First-principles data

MgZnO2 [P4/mmm, tetragonal]
functional: HSE06@PBE
calculated energy gap: 3.7 eV
measured: MgZnO2 (alloy, P63mc): band gap 4.5 eV (film)

1T-vanadium ditelluride
functional: HSE06
calculated energy gap: 0.0 eV

phenacite-type germanium nitride, (0001) surface plane, film thickness 4.7 Å
functional: HSE06@PBE
calculated energy gap: 1.3 eV

CdO, (110) film, about 9 Å thick, with Ni for the outermost Cd
functional: WC
calculated energy gap: 0.0 eV

Li5In4 [P-3m1], (11-20) surface, 9.4 Å film
functional: PBEsol
calculated energy gap: 0.0 eV

Sc2Ge2Se5 [P-3m1, trigonal]
functional: rVV10
calculated energy gap: 0.8 eV

MgSn2O3 [P21/m], (010) surface, 8.0 Å film
functional: PBE0@PBE
calculated energy gap: 2.7 eV

Ba2CuO3, (001) slab, approximately 13 Å thick, indexed in the ordered unit cell, with Pb on the outermost Ba sites
functional: LDA
calculated energy gap: 0.0 eV

Ba2ZrSnO6 [Fm-3m]
functional: GW (G0W0 from PBE)
calculated energy gap: 6.1 eV
measured: BaZr0.5Sn0.5O3 (alloy, Pm-3m): band gap 4.2 eV (UV-vis diffuse reflectance at room temperature)

YScIn2N4 [R-3m], (11-20) surface, 8.3 Å film
functional: PBEsol
calculated energy gap: 0.0 eV

NbRuAl2 [I-4m2, tetragonal], (100) surface plane, film thickness 7.9 Å
functional: PBE
calculated energy gap: 0.0 eV

Al2TaNbO8 [P2]
functional: PBE
calculated energy gap: 3.4 eV

titanium disilicide, (001) slab, t ≈ 9 Å, outermost Ti atoms replaced with Hf
functional: PBEsol
calculated energy gap: 0.0 eV

MgZn3O4 [P3m1, trigonal], (11-20) surface plane, film thickness 6.5 Å
functional: HSE06@PBE
calculated energy gap: 3.6 eV
measured: Mg0.25Zn0.75O (alloy, wurtzite, P63mc): band gap 3.8 eV (film, 300 K, optical absorption)

Ru2PtNi [Cm], (010) surface, 6.6 Å film
functional: LDA
calculated energy gap: 0.0 eV

calcium carbide-II [C2/c, monoclinic], (010) surface plane, film thickness 4.1 Å
functional: r2SCAN
calculated energy gap: 3.8 eV

rubidium hexabromotellurate [Fm-3m, cubic]
functional: HSE03
calculated energy gap: 2.2 eV
measured: optical gap 2.07 eV (powder, UV-visible absorption edge)

AuCrS2 [R-3m]
functional: HSE06
calculated energy gap: 1.7 eV

GaSn [P63/mmc], (10-10) surface, 11.5 Å film
functional: LDA
calculated energy gap: 0.0 eV

Ag2CuSb [Pmn21]
functional: WC
calculated energy gap: 0.0 eV

TiSi3C4 [P3m1, trigonal], (11-20) surface plane, film thickness 7.8 Å
functional: HSE06
calculated energy gap: 1.6 eV

wurtzite aluminum arsenide
functional: RPBE
calculated energy gap: 1.8 eV
measured: AlAs (zincblende, F-43m): band gap 2.13 eV (300 K, indirect)

sinoite (disilicon dinitride oxide)
functional: PBE+D4
calculated energy gap: 5.0 eV

Sn3SeTe2 [P-3m1, trigonal], (10-10) surface plane, film thickness 11.3 Å
functional: r2SCAN
remark: doubtful: the gap is so narrow that the bands may be crossed or inverted
calculated energy gap: 0.1 eV